Calculated properties

- MoNiSi [No. 216]: r2SCAN meta-GGA magnetic moment per atom 0.62 μB/atom
- InBN2 [No. 187], on the lattice of GaBN2: rev-vdW-DF2 N(E) within ~0.2 eV of EF 0.201 states/eV per atom, average Fermi velocity 3.837 10⁵ m/s
- ordered AlSe0.25S0.75 [No. 156]: PBE+D3(BJ) softest optical mode frequency at q = 0 (negative if unstable) 26.25 cm-1, average high-frequency dielectric constant 6.179, directionally averaged long-wavelength refractive index 2.486, double refraction (ne − no) -0.340
- K5SeCl3 [No. 189]: DFT (PBEsol) theoretical VBM–CBM gap 0.84 eV
- ordered W0.5Mo0.5O3 [No. 103], -0.75% biaxial strain in the (001) plane: DFT (PBEsol) (remark: doubtful) electron effective mass m* 0.25 m_0
- PbAl2SnO6 [No. 121], at 10 GPa: DFT (PBE) a 5.252 Å, lattice constant c 7.479 Å, density 7.662 g/cm3, mean nearest-neighbour distance 1.987 Å, mean distance d_avg of the 4 nearest atoms from the Sn site 2.106 Å
- Ti2Au [No. 139], at 1.5 GPa: SCAN average Fermi velocity 4.144 10⁵ m/s
- YScInN3 [No. 156], -0.8% biaxial strain in the (11-20) plane: DFT (PBEsol) a 3.301 Å, lattice constant c 7.870 Å, density 6.458 g/cm3, mean nearest-neighbour distance 2.284 Å, minimum distance from In to its nearest neighbors 2.302 Å, longest center-to-vertex distance in the In coordination polyhedron 2.351 Å
- CaSn2ZnO4 [No. 99]: r2SCAN meta-GGA (remark: doubtful: it includes the strain energy of another functional's geometry) formation energy per atom -1.72 eV/atom
- antifluorite Na2Se [Fm-3m]: DFT (PBE) (remark: without LO-TO splitting) highest-frequency Γ mode without LO–TO splitting 179 cm-1
- hexagonal Mg2Ni [P6222], +1.2% biaxial strain in the (10-10) plane: PET-OMAD-S (machine-learned potential) cell volume per atom 16.9 Å³/atom [expt.: unstrained Mg2Ni (P6222): volume = 17.17 Å³/atom (diffraction)]
- LiFeS2 [No. 12]: DFT (PBE) largest atomic spin magnetic moment 0.962 μ_B
- EuCu2P4 [No. 70]: PBE+U theoretical gap between occupied and unoccupied bands at the sampled k-points (may overestimate the band gap, reported as 0 below 0.1 eV) 0.00 eV
- Zr2CN [P3m1]: LAK (remark: doubtful: it includes the strain energy of another functional's geometry) formation energy per atom -1.45 eV/atom
- HfZrN2 [P-6m2]: DFT (PBEsol) formation energy per atom -1.89 eV/atom
- Li2TaVO6 [No. 146]: DFT (PBEsol) hole eff. mass (directional harmonic avg.) 1.829 m_0